Calculated properties

Within r²SCAN, ordered Sb2Se1.5Te1.5 (P2/m) is found to have a computed band gap of 0.00 eV. In the lab, Sb2Se1.5Te1.5 (alloy) shows an optical gap of 0.09 eV (optical properties).

Within HSE06@PBE, an isolated sheet of ordered W0.5Mo0.5O3 (Pmn21) (2-layer-thick film) is found to have a computed band gap of 2.81 eV.

The (0001) surface plane of alpha-quartz SiO2 (5.5 Å thick film) was studied in PBEsol, where its computed band gap equals 3.48 eV. Measurements on bulk SiO2 (hexagonal, P3121) find a band gap of 8.9 eV (direct).

Within HSE06@PBE, an isolated sheet of ordered Hf0.5Zr0.5S2 (C2/m) (2-layer-thick film) is found to have a computed band gap of 2.10 eV.

Within PBE, the (11-20) surface plane of wurtzite BeTe (P63mc) (12.0 Å thick film) is found to have a computed band gap of 2.27 eV. Experimentally, bulk BeTe (F-43m) has a band gap of 2.8 eV.

HfTiGa2As2 (C2) was studied in PBE, where its computed band gap equals 0.00 eV.

Within PBE, Sn (Fm-3m) is found to have a computed band gap of 0.00 eV. In experiments on Sn (Fd-3m), the band gap is 0 eV (at an unstated temperature).

ordered Hf0.5Zr0.5O2 (C2/m) was studied in PBE+D3(BJ), where its computed band gap equals 4.17 eV.

The (0001) surface plane of corundum-type Ga2O3 (4.5 Å thick film) was studied in PBE0@PBE, where its computed band gap equals 4.88 eV. Experimentally, bulk Ga2O3 (α, corundum, R-3c) has a band gap of 5.1 eV.

ferroelectric LiTaO3 (R3c) was studied in HSE06@PBE, where its computed band gap equals 5.65 eV. Experimentally, it has a band gap of 4.7 eV.

Within LDA, an isolated sheet of Cr2SOBr2 (remark: doubtful: the gap is so narrow that the bands may be crossed or inverted) is found to have a computed band gap of 0.13 eV.

The (1 0 0) surface plane of cotunnite-type CaH2 (Pnma) (11.8 Å thick film) was studied in PBE, where its computed band gap equals 3.15 eV.

MgCdZnO3 (P3m1) was studied in HSE06@PBE, where its computed band gap equals 2.53 eV.

Within r²SCAN, the (1 1 0) surface plane of AlSb (8.8 Å thick film) is found to have a computed band gap of 1.08 eV. Experiment gives bulk AlSb (F-43m) a band gap of 1.6 eV (300 K).

Within PBE0, KLaTi2O6 (Amm2) is found to have a computed band gap of 4.34 eV.

Cd4HgS5 (R3m) was studied in LDA, where its computed band gap equals 0.25 eV.

Within r²SCAN, a (110)-oriented film of TiFe (ca. 8 Å thick, outermost iron exchanged for cobalt) is found to have a computed band gap of 0.00 eV.

Within HSE06@PBE, the (100) surface of CdZn4SSe4 (Imm2) (4.1 Å film) is found to have a computed band gap of 3.26 eV.

Within PW91, the (0 1 0) surface plane of orthorhombic AgInS2 (8.2 Å thick film) is found to have a computed band gap of 1.32 eV. Experiment gives bulk AgInS2 (Pna21) a band gap of 1.98 eV (300 K, polarized electroreflectance).

Cs2Pt3S4 (Fmmm) was studied in GW (G₀W₀@PBEsol), where its computed band gap equals 2.54 eV.

Within PBEsol, the (11-20) surface plane of MgCd2PAs (P3m1) (6.3 Å thick film) (remark: doubtful: the gap is so narrow that the bands may be crossed or inverted) is found to have a computed band gap of 0.11 eV.

The (0001) surface of hcp Pd (P63/mmc) (18.5 Å film) was studied in PBEsol, where its computed band gap equals 0.00 eV. Experimentally, bulk Pd (phase not stated) has a band gap of 0 eV (a metal, no gap).

Within PBE, CuGaS2 (Pmn21) is found to have a computed band gap of 0.00 eV. Experiment gives CuGaS2 (I-42d) a band gap of 2.49 eV.

The (1 0 0) surface plane of tetragonal ZrO2 (9.1 Å thick film) was studied in HSE03, where its computed band gap equals 4.05 eV. Experimentally, bulk ZrO2 (tetragonal, P42/nmc) has a band gap of 5.8 eV.